First-principles data

Tl<sub>2</sub>Fe<sub>2</sub>O<sub>3</sub>(OH)<sub>4</sub>·H<sub>2</sub>O in P1 by HSE06 → HSE06 band gap 1.78 eV
AgF<sub>2</sub> in C2/m, no spin by r2SCAN → volume per atom 15.1 Å³ per atom [experiment: AgF2 (Pbca): volume = 13.59 Å³/atom (diffraction)]
Pt<sub>4</sub>YSrSi<sub>4</sub> in P4mm by r2SCAN → enthalpy of formation -1.07 eV/atom
Mn<sub>2</sub>Li<sub>10</sub>O<sub>7</sub> in C2 by PBE → volume per atom 9.5 Å³ per atom